Simulation summary

When C14 Laves phase CaLi2 is calculated with r²SCAN, the volume is 28.4 Å³ per atom. Experimentally, it has a volume of 28.97 Å³/atom (diffraction). We ran r2SCAN+U on the manganese vanadium oxide MnV2O7 [C2/m] and found that its volume is 18.6 Å³ per atom. We ran r2SCAN+rVV10 on the barium iron gallium selenide BaFeGaSe4 [P1] and found that its volume is 28.1 Å³ per atom. We ran r2SCAN+rVV10 on the Ba-Ca compound Ba2Ca [P-3m1] and found that its density is 3.12 g/cm³, its cohesive energy is 2.18 eV/atom and its states at Fermi level is 0.989 per eV per atom. When Sr2AgP2O8 [C2/m] is calculated with GGA-PBEsol, the width W of the frontier d bands is 0.79 eV, the strongest hopping in the frontier d bands is 0.158 eV and the spread of the frontier d orbitals' levels is 0.00 eV. We ran r2SCAN+U on VAl2Ac2O7Br [P4bm] and found that its bulk modulus is 111 GPa. When the cesium cobalt iron oxide Cs3Co3FeO8 [P-4] is calculated with r2SCAN+U, the theoretical band gap is 1.44 eV. We ran GGA-PBE on Li2HF3 [P-6m2] and found that its formation energy is -2.50 eV per atom.